{"compound": "nickel monoboride (NiB)", "space_group": "#221", "method": "DFT (PBE)", "bulk modulus [GPa]": 277}
{"compound": "ordered In₀.₄Al₀.₆P", "space_group": "#44", "system": "-1% biaxial strain in the (100) plane", "method": "DFT (PBEsol)", "energy relative to the unstrained cell [meV/atom]": 2.168, "mean in-plane stress, positive in tension [GPa]": -1.566}
{"compound": "Ga2TeS", "space_group": "R-3m", "system": "+1% biaxial strain in the (10-10) plane", "method": "DFT (PBEsol)", "volume [Å³/atom]": 21.1}
{"compound": "3C-carborundum", "space_group": "#216", "system": "+0.5% biaxial strain in the (001) plane", "method": "DFT (PBE)", "static permittivity": 10.4, "measured": "unstrained SiC (3C, F-43m): static permittivity 9.7 (298 K)"}
{"compound": "SrCaTi2O6", "space_group": "I-42m", "system": "+4.5% shear strain between [100] and [001]", "method": "B3LYP", "calculated smallest direct gap [eV]": 4.168}
{"compound": "manganese diiodide (MnI₂)", "space_group": "#12", "method": "DFT-LDA", "hole mass (harmonic mean over directions) [m_e]": 0.639, "largest spin moment on one atom [μB]": 4.165, "measured": "MnI2 (CdI2 type, P-3m1): ordered moment 4.6 μB (for Mn, helimagnetic phase)"}
{"compound": "ordered In₀.₅Ga₀.₅N", "space_group": "#115", "method": "WC", "elastic constant C33 [GPa]": 206.0, "elastic constant C44 [GPa]": 93.01, "Poisson's ratio (Hill average)": 0.309, "Vickers hardness (empirical estimate) [GPa]": 9.865, "longitudinal speed of sound in a polycrystal [km/s]": 6.032, "transverse speed of sound in a polycrystal [km/s]": 3.172}
{"compound": "cubic dititanium carbide", "method": "DFT (PBEsol)", "density of states within about 0.4 eV of the Fermi level [states/eV per atom]": 0.521, "shear modulus (Hill average) [GPa]": 83.75, "Young's modulus (Hill average) [GPa]": 211.8, "elastic constant C11 [GPa]": 214.7, "elastic constant C12 [GPa]": 117.8, "elastic constant C44 [GPa]": 120.8}
{"compound": "HgIn", "space_group": "#166", "system": "-2.4% biaxial strain in the (0001) plane", "method": "r2SCAN meta-GGA", "remark": "doubtful: the k-mesh, or the interpolation on it, may be too coarse", "lattice constant a [Å]": 3.600, "lattice constant c [Å]": 13.31, "density [g/cm³]": 10.52, "mean distance to the nearest neighbour [Å]": 3.040, "shortest distance from Hg to its first shell of neighbours [Å]": 3.040, "longest distance from Hg to its first shell of neighbours [Å]": 3.040, "measured": "unstrained HgIn (R-3m): a = 3.572, c = 13.168 Å (diffraction)"}
{"compound": "ordered In₀.₅Ga₀.₅Te", "system": "isolated sheet", "method": "DFT (PBEsol)", "mean distance to the nearest neighbour [Å]": 2.674, "height between the outermost atoms [Å]": 5.285, "lattice constant a [Å]": 4.153, "mean distance from the Te site to its 3 nearest neighbours [Å]": 2.750}
{"compound": "ordered ZrS₁.₅Se₀.₅", "system": "isolated sheet, +0.8% biaxial strain in its plane", "method": "HSE06 hybrid DFT", "ionization energy [eV]": 7.31}
{"compound": "yttrium orthochromite (YCrO₃)", "space_group": "#221", "method": "PET-OMat-S (machine-learned potential)", "remark": "not the ground state", "volume [Å³/atom]": 11.4}
{"compound": "C₂N₃Nb₄V", "space_group": "#8", "system": "-1% biaxial strain in the (001) plane", "method": "DFT (PBEsol)", "lattice constant a [Å]": 10.14, "lattice constant b [Å]": 3.055, "lattice constant c [Å]": 7.565, "density [g/cm³]": 7.933, "mean distance to the nearest neighbour [Å]": 2.118, "shortest distance from V to its first shell of neighbours [Å]": 2.026}
{"compound": "NbRu", "space_group": "#123", "system": "+2.4% uniaxial strain along [110]", "method": "DFT (PBEsol)", "volume [Å³/atom]": 15.5, "measured": "unstrained NbRu (P4/mmm): volume 15.88 Å³/atom (diffraction)"}
{"compound": "CoRu₅", "space_group": "#187", "method": "DFT (PBEsol)", "remark": "doubtful", "density of states within about 0.2 eV of the Fermi level [states/eV per atom]": 0.904, "largest spin moment on one atom [μB]": 1.108}
{"compound": "tungsten(IV) selenide (WSe₂)", "system": "isolated sheet", "method": "DFT (PBE)", "mean distance to the nearest neighbour [Å]": 2.550, "height between the outermost atoms [Å]": 3.361, "lattice constant a [Å]": 3.322, "mean distance from the W site to its 6 nearest neighbours [Å]": 2.550}
{"compound": "ScAg2", "space_group": "I4/mmm", "method": "WC", "density of states within about 0.2 eV of the Fermi level [states/eV per atom]": 0.391, "mean Fermi velocity [10⁵ m/s]": 5.213}
{"compound": "Mn₃Ni₂Pt₃", "space_group": "#99", "method": "SevenNet-0 (machine-learned potential)", "remark": "not the ground state", "bulk modulus [GPa]": 221}
{"compound": "HgF2", "space_group": "Fm-3m", "method": "DFT (PBE)", "volume [Å³/atom]": 14.9, "measured": "volume 14.17 Å³/atom (diffraction)"}
{"compound": "ordered Ga₀.₆₂₅Al₀.₃₇₅Se₀.₇₅S₀.₂₅", "space_group": "#156", "system": "+1% biaxial strain in the (0001) plane", "method": "PBE+D3(BJ)", "volume [Å³/atom]": 24.2}
{"compound": "europium digermanide (EuGe₂)", "space_group": "#164", "method": "PET-OMat-S (machine-learned potential)", "energy of formation [eV/atom]": -0.56}
{"compound": "Ba3GeSe4", "space_group": "Pm-3m", "method": "DFT (PBEsol)", "lowest optical phonon at the zone centre (negative if imaginary) [cm⁻¹]": -155.2}
{"compound": "O₄Sn₃Zn", "space_group": "#99", "method": "HSE06@PBE", "calculated band gap [eV]": 1.73}
{"compound": "Ta5O12", "space_group": "C2", "method": "DFT (PBE)", "energy of formation [eV/atom]": -2.65}